Simulation summary

compound & symmetry & system & functional & remark & work function [eV] & experiment \\
\hline
tetragonal niobium phosphide (NbP) & I41md, tetragonal & (110) face, 5.9-Å-thick slab & GGA-PBEsol & - & 3.89 & - \\
orthorhombic AuSn2 & Pbca, orthorhombic & (100) face, 10.6-Å-thick slab & GGA-PBE & - & 4.22 & - \\
C & - & B substituting for C in a sheet, 1 in 54 & GGA-PBE & doubtful & 4.70 & - \\
β-nickel monoaluminide & - & (110) face, 6.1-Å-thick slab & revPBE & - & 4.63 & work function 4.81 eV (CsCl structure (B2), (110) face, photoemission low-energy cutoff) \\
tetragonal Sr2CuO4 & I4/mmm, tetragonal & (001) face, 6.0-Å-thick slab & LDA & - & 4.09 & - \\
rhombohedral MgPdO2 & R-3m, rhombohedral & (10-10) face, 3.5-Å-thick slab & GGA-PBEsol & - & 4.92 & - \\
monoclinic W4Re & C2/m, monoclinic & (100) face, 19.4-Å-thick slab & GGA-PBE & - & 4.34 & - \\
Pt2Mo-type VNi2 & Immm, orthorhombic & (001) face, 3.8-Å-thick slab & GGA-PBEsol & - & 5.06 & - \\
α-Bi2Pd & C2/m & (010) surface, 8.7 Å film & PW91 & - & 4.11 & - \\
trigonal vanadium disulfide (VS2) & P-3m1, trigonal & sheet, layer count 1 & r²SCAN & - & 5.55 & - \\
TiNi2AuZn2 & P4mm & (110) surface, 4.2 Å film & GGA-PBE & - & 4.34 & - \\
TaN & P-62m & (10-10) surface, 10.6 Å film & GGA-PBE & - & 3.83 & TaN (phase not stated): work function 4.3 eV (film, approximate, gate metal) \\
delafossite AgInO2 & R-3m & (10-10) surface, 5.8 Å film & PW91 & - & 5.66 & - \\
InS & Pnnm & (010) surface, 21.4 Å film & PBEsol+D3 & - & 4.49 & - \\
tetragonal cupric oxide (CuO) & P42/mmc, tetragonal & (101) face, 10.1-Å-thick slab & r²SCAN & - & 5.46 & CuO (tenorite, C2/c): work function 5.3 eV \\
ScInN2 & R-3m & (10-10) surface, 5.6 Å film & r²SCAN & - & 4.66 & - \\